Ag$_{3}$In$_{4}$ (I4/mmm, no. 139) by DFT-PBEsol => volume 21.3 Å³ per atom
Cs2PbGeI6 (P4/mmm) by PET-OMat-S (machine-learned potential) => volume 48.1 Å³ per atom
beta-Fe$_{2}$PO$_{5}$, at 5 GPa by DFT-PBEsol => density of states within about 0.4 eV of the Fermi level 0.531 states/eV per atom, largest spin moment on one atom 3.674 μB [experiment: Fe2PO5 (Pnma) at ambient pressure: ordered moment 4.22 μB (for Fe, the larger of two iron sites, at 12.1 K)]
SnSe, sheet, under an in-plane biaxial strain of +2.25% by DFT (LDA) (remark: without LO-TO splitting) => highest zone-center phonon frequency 205 cm⁻¹
Ag$_{3}$V$_{5}$P$_{6}$ (I$\bar{4}$3m, no. 217) by DFT-PBE => lattice constant a 10.13 Å
AlIn$_{3}$PAs$_{3}$ (Pm, no. 6) by LAK => calculated band gap 1.09 eV
GeSi$_{2}$O$_{6}$ (C2, no. 5), uniaxially strained by +1.5% along [001] by DFT-PBE => longest distance from Ge to its first shell of neighbours 1.756 Å, mean transverse strain -0.295 %
ordered In$_{0.25}$Al$_{0.75}$N (Pm, no. 6), (001) biaxial strain, ε = +3% by DFT-PBE => hole mass (harmonic mean over directions) 0.727 m_e, mean in-plane stress, positive in tension 9.467 GPa
SrSnHf2O6 (Pmm2) by DFT-PBEsol => volume 13.9 Å³ per atom
NbMo2CN2 (P3m1), +1.5% shear strain between [0001] and [11-20] by DFT-PBE => density of states within about 0.2 eV of the Fermi level 0.331 states/eV per atom, energy relative to the unstrained cell 1.269 meV/atom, shear stress 2.621 GPa
PbSiCl$_{6}$ (C2, no. 5), uniaxially strained by -1.2% along [100] by RPBE+D3 => mean electron effective mass 1.83 electron masses
Mg$_{6}$Se$_{5}$Te (R3, no. 146) by PET-OMAD-S (machine-learned potential) => shear modulus (Hill average) 12.03 GPa, Young's modulus (Hill average) 32.97 GPa, elastic constant C11 60.12 GPa, elastic constant C12 37.61 GPa, elastic constant C13 31.24 GPa, elastic constant C33 61.54 GPa
B1-MoN (Fm$\bar{3}$m, no. 225) by DFT (r2SCAN) => volume 10.1 Å³ per atom [experiment: MoN (P63mc): volume 10.01 Å³/atom (diffraction)]
MgS (P6$_{3}$mc, no. 186), uniaxially strained by -0.5% along [1$\bar{1}$00] by HSE06@PBE => calculated band gap 4.39 eV
NaBiZr2O6 (Fm-3m) by DFT-PBEsol => calculated band gap 0.81 eV
MoSe$_{2}$, sheet, -1.2% in-plane uniaxial strain perpendicular to the shortest lattice vector by DFT-PBEsol (remark: doubtful) => mean electron effective mass 0.67 electron masses
HfOs$_{2}$ Laves phase, ε = +1.5% along [11$\bar{2}$0], all other strain components zero by DFT (r2SCAN) => mean distance to the nearest neighbour 2.699 Å, shortest distance from Hf to its first shell of neighbours 3.029 Å, longest distance from Hf to its first shell of neighbours 3.228 Å
PdAuCu$_{2}$Sn$_{2}$ (Fmm2, no. 42) by DFT-PBEsol => density of states within about 0.4 eV of the Fermi level 0.332 states/eV per atom
SnS$_{2}$ (I$\bar{4}$2d, no. 122), (001) biaxial strain, ε = -1.2% by HSE06@PBE => calculated band gap 2.83 eV [experiment: unstrained SnS2 (P-3m1): band gap 2.28 eV (single crystal, XPS and inverse photoemission)]
HfNiGeSi (Pmn2$_{1}$, no. 31) by DFT-PBE => density of states within about 0.2 eV of the Fermi level 0.314 states/eV per atom
HfZrTi4N6 (C2/m) by DFT-PBEsol => volume 10.1 Å³ per atom
WSTe (P$\bar{6}$m2, no. 187), P3m1 site ordering, fraction of unlike pairs = 30% by optB88-vdW (remark: doubtful: it includes the strain energy of another functional's geometry) => energy relative to the P-3m1 order with 10% unlike pairs 5.395 meV/atom
SrZrN$_{2}$ (R$\bar{3}$m, no. 166), (0001) biaxial strain, ε = -2.4% by DFT-PBE => energy relative to the unstrained cell 20.02 meV/atom, mean in-plane stress, positive in tension -9.351 GPa
Pb$_{6}$S$_{3}$Se$_{2}$Te (P4/mmm, no. 123) by DFT-PBEsol => lattice constant a 4.296 Å, lattice constant c 18.19 Å, density 8.038 g/cm³, mean distance to the nearest neighbour 2.999 Å, shortest distance from Se to its first shell of neighbours 2.972 Å, longest distance from Se to its first shell of neighbours 3.038 Å
Pb$_{2}$Cd$_{3}$S$_{4}$Se (Imm2, no. 44), (001) biaxial strain, ε = +1.5% by rev-vdW-DF2 (remark: doubtful) => mean electron effective mass 0.31 electron masses
ScAlO$_{3}$ (R3c, no. 161), at 4 GPa by MACE-MPA-0 (machine-learned potential) => volume 9.8 Å³ per atom [experiment: ScAlO3 (Pnma) at ambient pressure: volume 9.30 Å³/atom (283 K, diffraction)]
LuCoMnO4 (R3m) by PET-OMat-S (machine-learned potential) => bulk modulus 150 GPa
TiS$_{2}$, sheet by hybrid DFT (HSE06) => electron affinity 5.44 eV
ZrSi2C3 (P3m1), on the lattice of TiSi2C3 by DFT-PBE => mean electron effective mass 0.54 electron masses
YSc$_{2}$In$_{2}$N$_{5}$ (Immm, no. 71) by DFT-PBE => volume 12.8 Å³ per atom
SiGe5N8 (Pm), +2.4% biaxial strain in the (001) plane by DFT (LDA) => mean electron effective mass 0.28 electron masses
Au$_{2}$PdIn (P3m1, no. 156) by SevenNet-l3i5 (machine-learned potential) => elastic constant C44 32.50 GPa, Poisson's ratio (Hill average) 0.414, longitudinal speed of sound in a polycrystal 2.945 km/s, transverse speed of sound in a polycrystal 1.128 km/s, elastic Debye temperature 143.7 K